PBEsol+D3(BJ) predicts that zinc-blende CdS (space group F-43m) (remark: without LO-TO splitting) has a highest-frequency Γ mode without LO–TO splitting of 246 cm^-1. Experiment gives CdS (F-43m) a highest zone-centre phonon of 246 cm⁻¹ (film, 4.1 nm, 100 K, in situ resonant Raman). GGA-PBEsol predicts that ordered Cs<sub>0.25</sub>K<sub>0.25</sub>Rb<sub>0.5</sub>MgP (space group #107) (remark: without LO-TO splitting) has a highest-frequency Γ mode without LO–TO splitting of 333 cm^-1. HISS gives Zn2GaAl (space group C2/m) (remark: without LO-TO splitting) a highest-frequency Γ mode without LO–TO splitting of 260 cm^-1. PET-MAD-S 1.6 (machine-learned potential) gives β-elemental tin (+0.5% uniaxial strain parallel to [001]) (remark: without LO-TO splitting) a highest-frequency Γ mode without LO–TO splitting of 116 cm^-1. In experiments on unstrained Sn (beta-Sn, body-centred tetragonal, I41/amd), the highest zone-centre phonon is 125.1 cm⁻¹ (300 K, Raman scattering).